Simulation summary

Crystal  Space group  System  Theory  Remark  Result  lab value
AlGaIn2Sb3As  Amm2, No. 38  -  PBEsol  -  mixing energy relative to In2GaAlSb4 and In2GaAlAs4 in the Pmm2 structure 10.76 meV atom⁻¹  -
Nb4CN3  Pm-3m, No. 221  -  PBEsol  -  average DOS within approximately ±0.4 eV of the Fermi level 0.464 states/eV per atom; shear modulus (VRH average) 178.8 GPa; VRH-averaged elastic modulus E 454.8 GPa; highest zone-center phonon frequency of the computed cell 579.4 cm-1  -
ScGaAl6N8  P1  -  PBEsol  -  crystal density 3.660 g/cm3; mean nearest-neighbour distance 1.904 Å; lattice parameter along the a axis 5.971 Å; cell length b 5.972 Å; c-axis length 6.335 Å; mean separation ⟨d⟩ between gallium and its 4 closest neighbors 1.943 Å  -
SnAl2CdSb4  Cm, No. 8  -  PET-MAD-S 1.6 (machine-learned potential)  -  average volume per atom 32 Å³ per atom  -
HgMnSSe(11-20)  P3m1, No. 156  8.3 Å thick  SevenNet-0 (machine-learned potential)  -  surface formation energy 0.3 J m⁻²  -
beta-silicon nitride(0001)  P63/m, No. 176  7.3 Å thick  PBE+D3(BJ)  doubtful: it includes the strain energy of another functional's geometry  surface formation energy 3.1 J m⁻²  Si3N4 (phase not stated): mean surface energy 1.8 J/m² (clean powder surface)
NiSeS  P21/c  (001) surface, 8.6 Å film  PBEsol  -  WF 4.9 eV  -
BaCo2As2  I4/mmm  (101) surface, 3.7 Å film  WC  -  theoretical energy band gap 0.0 eV  bulk BaCo2As2 (I4/mmm): band gap 0 eV (metallic, no gap)
AlGa3PAs3  P1, No. 1  Zn-for-Al substitution (Zn_Al), 1 of 4 replaced  LDA  doubtful: it includes the strain energy of another functional's geometry  substitutional energy 1.1 eV  -
B3 beryllium selenide  -  neutral Se monovacancy (V_Se), 54-atom simulation cell, Se-rich chemical potentials  PET-OMat-S (machine-learned potential)  -  formation energy E_f 4.8 eV  -
AlGa2AsSb2(010)  Imm2, No. 44  4.2 Å thick  PBEsol  -  theoretical minimum direct band gap 1.067 eV  -
Mo3WSe2Te6  P3m1, No. 156  Fe-for-W substitution (Fe_W), 1 of 4 replaced  r2SCAN+rVV10  doubtful: it includes the strain energy of another functional's geometry  substitutional energy 1.5 eV  -